PET-OMat-S (machine-learned potential) gives HfN3NbTa in P2_1/m (uniaxial strain ∥ [100]: -1.6%) an atomic volume of 11.2 Å^3/atom. DFT-PBEsol gives rock-salt AsZr an atomic volume of 20.0 Å^3/atom. When AsZr (P63/mmc) is measured, the volume is 20.16 Å³/atom (diffraction). MEAM (force field) gives FeAl in Pm-3m (-1% biaxial strain in the (110) plane) an atomic volume of 12.3 Å^3/atom. Measurements on unstrained FeAl (Pm-3m) find a volume of 12.32 Å³/atom (diffraction). PBE+D3(BJ) predicts that TiMo2ReS8 in Pmm2 has an atomic volume of 17.1 Å^3/atom.